First-principles data

Crystal	Symmetry	Case	Theory	Remark	Result	experiment
ScInN2 (scandium indium nitride)	R-3m, #166	-	DFT-LDA	-	mh* (harmonic average over directions) 0.410 m_0	-
Cu2O	Pn-3m	+2.4% biaxial strain in the (111) plane	rigid-ion Morse (force field)	-	E_strained − E_unstrained 5.314 meV per atom; average in-plane stress (tensile positive) 2.969 GPa	-
HfWMo2N4 (hafnium tungsten molybdenum nitride)	C2/m, #12	+2% biaxial strain in the (001) plane	r2SCAN meta-GGA	-	DOS within ~0.2 eV of EF 0.342 states/eV per atom; E_strained − E_unstrained 18.57 meV per atom; average in-plane stress (tensile positive) 13.88 GPa	-
RuCu intermetallic	R-3m, #166	-	PET-OMAD-S (machine-learned potential)	without LO-TO splitting	highest-frequency Γ mode without LO–TO splitting 258 cm^-1	-
MgCdGe2O6	Pmn2_1, #31	-	DFT (PBE)	-	theoretical direct band gap 1.845 eV	-
alpha-BiBO	C2, #5	-	DFT (PBEsol)	-	longest Bi–X distance (X = first-shell neighbor) 2.595 angstrom	-
InFeCrO4 (indium iron chromium oxide)	R3m, #160	-	DFT (PBE)	-	magnetic moment 1.07 μB per atom	-
olivine-type LiCdPO4	-	-1.5% uniaxial strain along [100]	DFT (PBEsol)	-	theoretical direct band gap 3.356 eV	-
4H-silicon carbide	-	+3% biaxial strain in the (0001) plane	GFN1-xTB (tight binding)	-	CBM effective mass 0.56 m_0	unstrained SiC (4H, P63mc): electron mass = 0.4 m_e (per valley with 3 valleys, used for Richardson constant on (0001))
α-silver antimony sulfide	C2/c, #15	+1.5% uniaxial strain along [001]	DFT (PBE)	-	cell volume per atom 24.8 Å³/atom	unstrained AgSbS2 (C2/c): volume = 23.17 Å³/atom (diffraction)
Hf2S3Se	P3m1, #156	-	DFT (PBE)	-	mh* (harmonic average over directions) 0.300 m_0	-
MgCd4SSe4	Imm2, #44	-	DFT (PBEsol)	-	cell volume per atom 27.0 Å³/atom	-
YLuO3	Pm-3m	-	DFT (PBEsol)	-	CBM effective mass 0.55 m_0	-
rhombohedral NdOF	R-3m	-1.5% biaxial strain in the (0001) plane	DFT (PBEsol)	-	εzz (z normal to the (0001) plane) 1.478 %	-
WMo2C3	P-6m2	-	PET-OMAD-S (machine-learned potential)	-	bulk modulus B 338 GPa	-
Ca2FeSbO6	P21/m	at 4.5 GPa	HSE03	not the ground state	magnetic moment 0.50 μB per atom	-
PbTi2SnO6 (lead titanium tin oxide)	P4/mmm, #123	-	DFT (PBEsol)	-	lattice parameter a 3.912 angstrom; c 7.822 angstrom; calculated density 7.182 g/cm^3; average distance from each atom to its closest neighbor 2.114 angstrom	-
CrTaTe4 (chromium tantalum telluride)	P2/m, #10	spins alternating (100) planes	HSE06 hybrid DFT	-	theoretical electronic band gap 0.00 eV	-
Al2PAs	R3m, #160	+2.25% biaxial strain in the (11-20) plane	DFT (PBEsol)	-	lowest optical phonon frequency at Γ (imaginary shown as negative) 89.22 cm^-1	-
ZnO	P42/mnm	-0.75% uniaxial strain along [100]	MS2	-	theoretical direct band gap 0.728 eV	unstrained ZnO (P63mc): band gap = 3.2 eV (bulk)
Pt3PdGeSi3	Pm, #6	-	PET-OMat-S (machine-learned potential)	-	cell volume per atom 15.6 Å³/atom	-
BaSrSb4O12	P2/m	-	HSE06@PBE	-	theoretical electronic band gap 4.43 eV	-
MnCoPd3Ni3 intermetallic	P4mm, #99	+2% uniaxial strain along [001]	DFT (PBE)	-	lattice parameter a 3.728 angstrom; c 7.530 angstrom; calculated density 9.665 g/cm^3; average distance from each atom to its closest neighbor 2.576 angstrom; minimum first-shell distance around Ni 2.544 angstrom; longest Ni–X distance (X = first-shell neighbor) 2.700 angstrom	-
HfZr3O8 (hafnium zirconium oxide)	P-4m2, #115	-0.75% biaxial strain in the (001) plane	DFT (PBEsol)	-	cell volume per atom 10.9 Å³/atom	-
cristobalite-type boron phosphate	I-4, #82	-	r2SCAN meta-GGA	-	cell volume per atom 10.5 Å³/atom	volume = 10.38 Å³/atom (diffraction)
SnZnO2 (tin zinc oxide)	P4mm, #99	-	DFT-LDA	-	formation energy per atom -1.25 eV per atom	-
Cd2Hg3S3Se2	R3m, #160	-	Stillinger-Weber (force field)	without LO-TO splitting	highest-frequency Γ mode without LO–TO splitting 368 cm^-1	-
Zn2SSe	P63mc	-	HSE06@PBE	-	theoretical direct band gap 2.396 eV	-
CuGaCr4S8	F-43m	-	DFT (PBEsol)	doubtful: it includes the strain energy of another functional's geometry	formation energy per atom -0.69 eV per atom	-
Zn5S3SeTe	R3m, #160	-3.6% biaxial strain in the (0001) plane	DFT (PBE)	-	εzz (z normal to the (0001) plane) 2.209 %	-
BaVO2S	Pmm2	spins alternating (001) planes	DFT (PBEsol)	-	cell volume per atom 16.9 Å³/atom	-
Pb3ZrSn2O9 (lead zirconium tin oxide)	Pmm2, #25	+1% biaxial strain in the (001) plane	r2SCAN meta-GGA	-	lattice parameter a 4.149 angstrom; unit-cell edge length b 12.40 angstrom; c 4.139 angstrom; calculated density 8.535 g/cm^3; average distance from each atom to its closest neighbor 2.139 angstrom; minimum first-shell distance around O 1.975 angstrom	-